AgCuAl2S4 (space group I-42m) (+1.5% biaxial strain in the (001) plane, other dimensions held) was studied in MS1, where its orientationally averaged effective hole mass (harmonic average) equals 0.820 m_0.
NbCo₃ (space group Fm3̄m, No. 225) (lattice parameters set to NbCu₃ values) was studied in GGA-PBEsol, where its mean density of states in a window of roughly ±0.2 eV centred on EF equals 2.526 states/eV per atom, its Fermi-surface average of vF equals 1.384 10⁵ m/s, its spin polarisation near the Fermi level equals -61.86 %, its single-crystal elastic constant C11 equals 48.47 GPa, its single-crystal elastic constant C12 equals 181.9 GPa and its single-crystal elastic constant C44 equals 52.78 GPa.
KSc2NbO6 (space group C2/m) was studied in SevenNet-0 (machine-learned potential), where its atomic volume equals 13 Å³/atom.
C₂₄H₁₈N₆ (space group P1̄, No. 2) (P = 1 GPa) was studied in PET-OMAD-S+D3(BJ) (machine-learned potential), where its atomic volume equals 9 Å³/atom. Experimentally, C24H18N6 (P-1) at ambient pressure has a volume of 10.20 Å³/atom (298 K, diffraction).
Within r²SCAN, ε1-Cu₃Ge is found to have a longest center-to-vertex distance in the Ge coordination polyhedron of 2.668 Å.
Ga₃Al₃P₂Sb₄ (space group Cm, No. 8) was studied in revM11, where its computed band gap equals 4.9 eV.
Al₂Ni (space group I4₁/amd, No. 141) was studied in PBEsol+DMFT, where its largest long-lived d-shell local moment in the paramagnetic state equals 0.035 Bohr magnetons, its largest instantaneous d-electron local moment equals 0.934 Bohr magnetons and its mass enhancement factor equals 1.081.
Within Stillinger-Weber (force field), Zn6Hg2S6TeSe (space group Imm2) (+1.6% biaxial strain in the (001) plane) is found to have an atomic volume of 23 Å³/atom.